Calculated properties

- wolframite-type NiWO4: r²SCAN+rVV10 calculated minimum vertical gap between the valence and conduction bands 2.05 eV; vs observed: NiWO4 (P2/c): smallest direct gap 3.0 eV (nanostructure, UV-Vis-NIR absorbance)